- Sr2Ag2PSb (P-6m2, No. 187), +1.5% (10-10) biaxial strain: GGA-PBEsol c 8.480 Å, volumetric mass density 5.877 g/cm3, average distance from each atom to its closest neighbor 2.842 Å, shortest Sr–neighbor distance in the first coordination shell 3.276 Å, longest Sr–neighbour distance in the first coordination sphere 3.478 Å, perpendicular strain ε⊥ along the (10-10) normal -0.949 %
- MgCdS2 (P3m1), +1% biaxial strain in the (10-10) plane: HSE c 6.692 Å, volumetric mass density 3.428 g/cm3, average distance from each atom to its closest neighbor 2.486 Å, shortest Mg–neighbor distance in the first coordination shell 2.467 Å, longest Mg–neighbour distance in the first coordination sphere 2.484 Å, perpendicular strain ε⊥ along the (10-10) normal -1.034 %
- Na2MoF6 (P-31m, No. 162), +0.75% (10-10) biaxial strain: r²SCAN c 4.715 Å, volumetric mass density 3.538 g/cm3, average distance from each atom to its closest neighbor 2.035 Å, shortest Na–neighbor distance in the first coordination shell 2.262 Å, longest Na–neighbour distance in the first coordination sphere 2.274 Å, perpendicular strain ε⊥ along the (10-10) normal -1.065 %
- C40 NbSi2 (P6222), +3% biaxial strain in the (10-10) plane: r²SCAN c 6.773 Å, volumetric mass density 5.406 g/cm3, average distance from each atom to its closest neighbor 2.635 Å, shortest Nb–neighbor distance in the first coordination shell 2.666 Å, longest Nb–neighbour distance in the first coordination sphere 2.891 Å, perpendicular strain ε⊥ along the (10-10) normal -1.042 % [experimental value: unstrained NbSi2 (C40, P6222): a = 4.79, c = 6.58 Å; unstrained NbSi2 (P6222): density 5.7 g/cm³ (X-ray)]
- B7N5P2 (R3m, No. 160), -0.75% (11-20) biaxial strain: r²SCAN c 47.53 Å, volumetric mass density 3.353 g/cm3, average distance from each atom to its closest neighbor 1.599 Å, shortest N–neighbor distance in the first coordination shell 1.545 Å, longest N–neighbour distance in the first coordination sphere 1.666 Å, perpendicular strain ε⊥ along the (11-20) normal 0.297 %
- Ba3In2O6 (I4/mmm, No. 139), uniaxial [100] strain of +0.75%: r²SCAN c 21.64 Å, volumetric mass density 6.382 g/cm3, average distance from each atom to its closest neighbor 2.255 Å, shortest Ba–neighbor distance in the first coordination shell 2.559 Å, longest Ba–neighbour distance in the first coordination sphere 2.787 Å, average lateral strain -0.297 % [experimental value: unstrained Ba3In2O6 (I4/mmm): a = 4.187, c = 21.704 Å (diffraction)]
- PtSeO4 (Cmcm): r²SCAN (remark: doubtful) c 6.434 Å
- SnHg3Se4 (I-42m, No. 121), uniaxial [100] strain of +2%: HSE c 12.53 Å, volumetric mass density 6.785 g/cm3, average distance from each atom to its closest neighbor 2.715 Å, shortest Sn–neighbor distance in the first coordination shell 2.883 Å, longest Sn–neighbour distance in the first coordination sphere 2.883 Å, average lateral strain -0.876 %
- ZrNbCAs (P-3m1, No. 164), +2.4% (10-10) biaxial strain: r²SCAN c 25.00 Å, volumetric mass density 7.139 g/cm3, average distance from each atom to its closest neighbor 2.389 Å, shortest Nb–neighbor distance in the first coordination shell 2.232 Å, longest Nb–neighbour distance in the first coordination sphere 2.306 Å, perpendicular strain ε⊥ along the (10-10) normal -1.989 %
- MoPd7 (I4/mmm, No. 139), -1.5% (100) biaxial strain: r²SCAN c 15.28 Å, volumetric mass density 11.87 g/cm3, average distance from each atom to its closest neighbor 2.689 Å, shortest Pd–neighbor distance in the first coordination shell 2.668 Å, longest Pd–neighbour distance in the first coordination sphere 2.818 Å, perpendicular strain ε⊥ along the (100) normal 1.799 %
- CoNi4Ag3 (P4mm, No. 99), +1.5% (100) biaxial strain: GGA-PBEsol c 7.378 Å, volumetric mass density 9.935 g/cm3, average distance from each atom to its closest neighbor 2.480 Å, shortest Ag–neighbor distance in the first coordination shell 2.588 Å, longest Ag–neighbour distance in the first coordination sphere 2.914 Å, perpendicular strain ε⊥ along the (100) normal -1.887 %
- InAl11O17 (P63/mmc), -1% biaxial strain in the (10-10) plane: r²SCAN c 22.63 Å, volumetric mass density 3.713 g/cm3, average distance from each atom to its closest neighbor 1.822 Å, shortest Al–neighbor distance in the first coordination shell 1.692 Å, longest Al–neighbour distance in the first coordination sphere 2.046 Å, perpendicular strain ε⊥ along the (10-10) normal 0.615 % [experimental value: unstrained InAl11O17 (beta alumina, P63/mmc): a = 5.599, c = 22.9 Å (ideal formula; beta alumina normally has excess cation)]
- SrAg4 (I4/mmm), -0.8% biaxial strain in the (100) plane: r²SCAN c 12.01 Å, volumetric mass density 7.422 g/cm3, average distance from each atom to its closest neighbor 2.848 Å, shortest Sr–neighbor distance in the first coordination shell 3.384 Å, longest Sr–neighbour distance in the first coordination sphere 3.760 Å, perpendicular strain ε⊥ along the (100) normal 1.489 %
- MoRu6Co3 (P3m1, No. 156), +2% (10-10) biaxial strain: r²SCAN c 21.34 Å, volumetric mass density 10.90 g/cm3, average distance from each atom to its closest neighbor 2.590 Å, shortest Ru–neighbor distance in the first coordination shell 2.592 Å, longest Ru–neighbour distance in the first coordination sphere 2.739 Å, perpendicular strain ε⊥ along the (10-10) normal -1.483 %
- ScTiHf2Pd12 (I4/mmm, No. 139), uniaxial [100] strain of -1.5%: r²SCAN c 15.93 Å, volumetric mass density 11.65 g/cm3, average distance from each atom to its closest neighbor 2.745 Å, shortest Hf–neighbor distance in the first coordination shell 2.757 Å, longest Hf–neighbour distance in the first coordination sphere 2.817 Å, average lateral strain 0.428 %
- ZnSeO4 (I41/a), +1.5% uniaxial strain along [100]: r2SCAN+D3(BJ) (remark: doubtful: two programs disagree under rev-vdW-DF2) c 13.31 Å